PBE+D3(BJ) gives In2NP (P-4m2) a single-crystal elastic constant C44 of 41.32 GPa, a Poisson's ratio ν_H in the Hill approximation of 0.326, an empirically predicted hardness H_V of 5.186 GPa, a v_L (polycrystal) of 4.891 km/s, a transverse sound velocity v_t of the polycrystalline aggregate of 2.485 km/s and an elastic-constant Debye temperature T_D of 303.0 K.
optB88-vdW predicts that fcc Cu has a single-crystal elastic constant C44 of 70.23 GPa, a Poisson's ratio ν_H in the Hill approximation of 0.349, a v_L (polycrystal) of 4.808 km/s, a transverse sound velocity v_t of the polycrystalline aggregate of 2.317 km/s and an elastic-constant Debye temperature T_D of 336.7 K. Measurements on it find a C44 of 75.3 GPa (fcc, single crystal, 298 K), a Poisson's ratio of 0.33 (polycrystal, cast), a longitudinal speed of sound of 4760 m/s (fcc), a transverse speed of sound of 2310 m/s (fcc, polycrystal) and a Debye temperature of 320 K (fcc, 298 K, calorimetric).
PET-OMat-S+D3(BJ) (machine-learned potential) predicts that AlBNAs (P-6m2) has a single-crystal elastic constant C44 of 4.77 GPa and a Poisson's ratio ν_H in the Hill approximation of 0.274.
MACE-MPA-0 (machine-learned potential) predicts that Sn2ZnCuO6 (R3) has a single-crystal elastic constant C44 of 43.31 GPa, a Poisson's ratio ν_H in the Hill approximation of 0.371, a v_L (polycrystal) of 5.962 km/s, a transverse sound velocity v_t of the polycrystalline aggregate of 2.702 km/s and an elastic-constant Debye temperature T_D of 400.1 K.
PET-OMAD-S (machine-learned potential) predicts that V2Ti3N5 (R-3m) has a single-crystal elastic constant C44 of 194.2 GPa, a Poisson's ratio ν_H in the Hill approximation of 0.267, a v_L (polycrystal) of 8.989 km/s, a transverse sound velocity v_t of the polycrystalline aggregate of 5.066 km/s and an elastic-constant Debye temperature T_D of 808.3 K.
PET-OMat-S (machine-learned potential) predicts that Hf2NCl (P-6m2) has a single-crystal elastic constant C44 of 49.22 GPa, a Poisson's ratio ν_H in the Hill approximation of 0.243, a v_L (polycrystal) of 4.479 km/s, a transverse sound velocity v_t of the polycrystalline aggregate of 2.608 km/s and an elastic-constant Debye temperature T_D of 350.3 K.
MACE-MPA-0 (machine-learned potential) predicts that ZrMoN2 (P63/mmc) has a single-crystal elastic constant C44 of 116.8 GPa, a Poisson's ratio ν_H in the Hill approximation of 0.324, a v_L (polycrystal) of 7.940 km/s, a transverse sound velocity v_t of the polycrystalline aggregate of 4.056 km/s and an elastic-constant Debye temperature T_D of 605.7 K.
SevenNet-0 (machine-learned potential) gives K2TaVS6 (P4/mmm) a single-crystal elastic constant C44 of 24.84 GPa.
GGA-PBE gives A-type Lu2O3 a single-crystal elastic constant C44 of 85.72 GPa.
PET-OMat-S (machine-learned potential) predicts that SnC5Si2 (P3m1) has a single-crystal elastic constant C44 of 82.78 GPa.
GGA-PBE gives HgCd2S2Te (P3m1) a single-crystal elastic constant C44 of 11.50 GPa, a Poisson's ratio ν_H in the Hill approximation of 0.360, a v_L (polycrystal) of 3.310 km/s, a transverse sound velocity v_t of the polycrystalline aggregate of 1.547 km/s and an elastic-constant Debye temperature T_D of 167.4 K.
MACE-MPA-0 (machine-learned potential) gives Li3Ag2Cl4Br (R3m) a single-crystal elastic constant C44 of 4.28 GPa.
SevenNet-0 (machine-learned potential) gives LuGaO3 (R-3) a single-crystal elastic constant C44 of 67.95 GPa, a Poisson's ratio ν_H in the Hill approximation of 0.341, a v_L (polycrystal) of 5.631 km/s, a transverse sound velocity v_t of the polycrystalline aggregate of 2.768 km/s and an elastic-constant Debye temperature T_D of 406.4 K.
LDA predicts that Si3As4 (P-43m) (in the unit cell of Ge3As4) has a single-crystal elastic constant C44 of 41.31 GPa, a Poisson's ratio ν_H in the Hill approximation of 0.207, a v_L (polycrystal) of 4.872 km/s, a transverse sound velocity v_t of the polycrystalline aggregate of 2.963 km/s and an elastic-constant Debye temperature T_D of 342.8 K.
EAM (force field) predicts that FeCo (P-6m2) has a single-crystal elastic constant C44 of 45.40 GPa, a Poisson's ratio ν_H in the Hill approximation of 0.378, a v_L (polycrystal) of 5.000 km/s, a transverse sound velocity v_t of the polycrystalline aggregate of 2.218 km/s and an elastic-constant Debye temperature T_D of 332.4 K.
GGA-PBEsol gives PNbS4 (I-4) (remark: doubtful) a single-crystal elastic constant C44 of 10.13 GPa, a Poisson's ratio ν_H in the Hill approximation of 0.321, a v_L (polycrystal) of 2.639 km/s, a transverse sound velocity v_t of the polycrystalline aggregate of 1.354 km/s and an elastic-constant Debye temperature T_D of 155.2 K.
MACE-MPA-0 (machine-learned potential) gives Zn5S4Se (R3m) a single-crystal elastic constant C44 of 25.99 GPa, a Poisson's ratio ν_H in the Hill approximation of 0.305, a v_L (polycrystal) of 5.028 km/s, a transverse sound velocity v_t of the polycrystalline aggregate of 2.662 km/s and an elastic-constant Debye temperature T_D of 321.7 K.
PBE+D3(BJ) predicts that GeSSe (P3m1) has a single-crystal elastic constant C44 of 11.28 GPa.
GGA-PBE gives Pt (Fm-3m) a single-crystal elastic constant C44 of 73.30 GPa, a Poisson's ratio ν_H in the Hill approximation of 0.387, a v_L (polycrystal) of 4.011 km/s, a transverse sound velocity v_t of the polycrystalline aggregate of 1.722 km/s and an elastic-constant Debye temperature T_D of 231.4 K. In the lab, Pt (Fm-3m) shows a C44 of 77 GPa (extrapolated to 0 K), a Poisson's ratio of 0.38 (293 K), a longitudinal speed of sound of 4.08 km/s (polycrystal), a transverse speed of sound of 1.67 km/s (298 K) and a Debye temperature of 229 K (calorimetric, low-temperature limit).
PET-MAD-S 1.6+D3(BJ) (machine-learned potential) predicts that In4TeSe2S (P3m1) has a single-crystal elastic constant C44 of 9.35 GPa and a Poisson's ratio ν_H in the Hill approximation of 0.275.
SevenNet-0 (machine-learned potential) predicts that PtNi3Si2 (P-3m1) has a single-crystal elastic constant C44 of 26.91 GPa.
PET-OMAD-S (machine-learned potential) gives NbSiC2 (R3m) a single-crystal elastic constant C44 of 45.25 GPa.
vdW-DF gives Al2NP (P3m1) a single-crystal elastic constant C44 of 54.59 GPa.
GGA-PBE gives Cd4S2SeTe (P3m1) a single-crystal elastic constant C44 of 12.61 GPa, a Poisson's ratio ν_H in the Hill approximation of 0.354, a v_L (polycrystal) of 3.562 km/s, a transverse sound velocity v_t of the polycrystalline aggregate of 1.694 km/s and an elastic-constant Debye temperature T_D of 183.8 K.
GFN1-xTB (tight binding) gives Ga5P3As2 (R3m) a single-crystal elastic constant C44 of 31.98 GPa, a Poisson's ratio ν_H in the Hill approximation of 0.265, an empirically predicted hardness H_V of 5.360 GPa, a v_L (polycrystal) of 5.106 km/s, a transverse sound velocity v_t of the polycrystalline aggregate of 2.885 km/s and an elastic-constant Debye temperature T_D of 335.8 K.
SevenNet-0 (machine-learned potential) predicts that PtCoHfSi2 (I-4m2) has a single-crystal elastic constant C44 of 37.58 GPa.
SevenNet-l3i5 (machine-learned potential) predicts that Al2CTe (R3m) has a single-crystal elastic constant C44 of 13.00 GPa.
rigid-ion Morse (force field) gives Co2Mn3O5 (R-3m) a single-crystal elastic constant C44 of 81.32 GPa, a Poisson's ratio ν_H in the Hill approximation of 0.256, a v_L (polycrystal) of 6.533 km/s, a transverse sound velocity v_t of the polycrystalline aggregate of 3.743 km/s and an elastic-constant Debye temperature T_D of 567.7 K.
PET-MAD-S 1.6 (machine-learned potential) gives Mg5Se4Te (I-4m2) a single-crystal elastic constant C44 of 24.50 GPa, a Poisson's ratio ν_H in the Hill approximation of 0.332, a v_L (polycrystal) of 4.468 km/s, a transverse sound velocity v_t of the polycrystalline aggregate of 2.240 km/s and an elastic-constant Debye temperature T_D of 247.1 K.
SevenNet-l3i5 (machine-learned potential) predicts that TiBi2ScO6 (R3) has a single-crystal elastic constant C44 of 31.57 GPa, a Poisson's ratio ν_H in the Hill approximation of 0.259, a v_L (polycrystal) of 3.560 km/s, a transverse sound velocity v_t of the polycrystalline aggregate of 2.030 km/s and an elastic-constant Debye temperature T_D of 282.8 K.
SevenNet-l3i5 (machine-learned potential) predicts that BiTlOSe (P4/mmm) has a single-crystal elastic constant C44 of 12.87 GPa and a Poisson's ratio ν_H in the Hill approximation of 0.371.
MACE-MPA-0 (machine-learned potential) predicts that NbBaPO2 (P4/mmm) has a single-crystal elastic constant C44 of 34.42 GPa, a Poisson's ratio ν_H in the Hill approximation of 0.307, a v_L (polycrystal) of 5.687 km/s, a transverse sound velocity v_t of the polycrystalline aggregate of 2.999 km/s and an elastic-constant Debye temperature T_D of 383.6 K.